Calculated properties

Task: estimate the DFT (r2SCAN) result for Cl₅O₄Re₂ (P1).
Answer: computed bandgap energy 1.1 eV

Task: estimate the rVV10 result for IIn₂N (P-6m2).
Answer: computed bandgap energy 0.0 eV

Task: estimate the PBE0@PBE result for GaAl5N3P3 (Cm) (+1% biaxial strain in the (001) plane).
Answer: computed bandgap energy 1.8 eV

Task: estimate the hybrid DFT (HSE06) result for TeYb (Fm-3m) (remark: 4f levels left out).
Answer: computed bandgap energy 2.0 eV
In experiments on it, the band gap is 1.7 eV (lower end of a quoted experimental range).

Q: What does DFT (LDA) give for H₂O (P4₂nm)?
A: The computed bandgap energy is 5.8 eV.
In the lab, H2O (ice, P63/mmc) shows an optical gap of 7.4 eV (ultraviolet absorption edge).

Q: What does DFT-PBE give for Sc4InN5 (R-3m) (+1.6% biaxial strain in the (0001) plane, other dimensions held)?
A: The computed bandgap energy is 0.5 eV.

Task: estimate the HSEsol result for GaN₂Y (Pmc2₁).
Answer: computed bandgap energy 2.2 eV

Task: estimate the hybrid DFT (HSE06) result for Pb₂S₆SnTi (Amm2).
Answer: computed bandgap energy 1.9 eV

Q: What does PBEsol0 give for InNbO₄ (I-4m2)?
A: The computed bandgap energy is 4.1 eV.

Task: estimate the DFT-PBE result for AgB₄Rh₃ (Pmm2) (uniaxial strain ε = +1% along [001]).
Answer: computed bandgap energy 0.0 eV

Task: estimate the hybrid DFT (HSE06) result for macedonite (O₃PbTi).
Answer: computed bandgap energy 2.9 eV

Q: What does vdW-DF2 give for AlGaIn₂P₄ (R3m) (+2.4% uniaxial deformation along [11-20], cell otherwise fixed)?
A: The computed bandgap energy is 0.6 eV.
Experimentally, unstrained Al0.25Ga0.25In0.5P (alloy, F-43m) has a band gap of 2.25 eV (disordered alloy, at direct-indirect crossover composition).

Q: What does hybrid DFT (HSE06) give for Cr2O3 (R-3c)?
A: The computed bandgap energy is 4.5 eV.
Experiment gives it a band gap of 3.3 eV (crystalline).

Q: What does hybrid DFT (HSE06) give for MoO₆W (P4/mmm)?
A: The computed bandgap energy is 1.2 eV.

Q: What does DFT-PBEsol give for Y2InGaO6 (P-6m2) (+0.5% biaxial strain in the (10-10) plane)?
A: The computed bandgap energy is 2.2 eV.

Q: What does GW (G₀W₀@PBE) give for AlAs₂Ga₃P₂ (Pmm2) (uniaxial strain ε = +2% along [001])?
A: The computed bandgap energy is 1.7 eV.

Task: estimate the HSEsol result for AlAs₄Ga₃ (P3m1) (+1.5% uniaxial deformation along [0001], cell otherwise fixed).
Answer: computed bandgap energy 1.3 eV
As measured, Ga0.75Al0.25As (alloy, F-43m) has a band gap of 1.81 eV (film, 300 K, direct, reflectivity).

Q: What does HSE06@PBE give for calcite-type CO₃Sr (R-3c) (uniaxial strain ε = +1.5% along [1-100])?
A: The computed bandgap energy is 6.6 eV.

Task: estimate the DFT-PBE result for a sheet of Cd₅O₆Sn.
Answer: computed bandgap energy 0.8 eV

Task: estimate the hybrid DFT (HSE06) result for CaMnO3 (Pnma) (remark: not the ground state).
Answer: computed bandgap energy 1.7 eV
Experiment gives CaMnO3 (Pnma) an optical gap of 1.55 eV (at room temperature, from the onset of optical conductivity).

Q: What does HSE06@PBE give for Bi₄GeTe₇ (P-3m1) (uniaxial strain ε = -0.75% along [1-100])?
A: The computed bandgap energy is 0.7 eV.
As measured, unstrained Bi4GeTe7 (P-3m1) has a band gap of 0.21 eV (electrical resistivity).

Task: estimate the DFT-PBEsol result for O₆ScY₃ (R3).
Answer: computed bandgap energy 4.5 eV

Q: What does DFT-PBEsol give for AgInSn₂ (P-6m2) (-3% uniaxial deformation along [11-20], cell otherwise fixed)?
A: The computed bandgap energy is 0.0 eV.

Q: What does GW (G₀W₀@PBE) give for LT-GePtTi?
A: The computed bandgap energy is 1.3 eV.